trigonal ZrMo2O8 [#163] by r²SCAN+D4 => net magnetic moment μ 0.00 μB/atom
Hf24C8P8H [#25], spin-unpolarized by r2SCAN => formation energy -1.12 eV/atom
HfNi2Si3 (110) [#139], spin-unpolarized by r2SCAN => work function φ 4.44 eV
CsYS2 [#166] by r²SCAN+rVV10 => formation energy -2.18 eV/atom
cubic V3Si (100) by r2SCAN => surface energy γ 2.51 J m⁻²
Li2HfO3 [#15] by r²SCAN+rVV10 => D_calc 6.78 g/cm3, E_hull (compound itself excluded from the hull) -28 meV/atom, cohesive energy per atom 6.12 eV/atom [experimental value: Li2HfO3 (Cc): density = 6.54 g/cm³ (directly measured, not X-ray density)]
MgSb2O6 [#60] by r2SCAN => atomic volume 11.3 Å³ per atom [experimental value: MgSb2O6 (P42/mnm): volume = 10.97 Å³/atom (diffraction)]
Ca4FeNi2C5 [#12] by r²SCAN+rVV10 => formation energy -0.21 eV/atom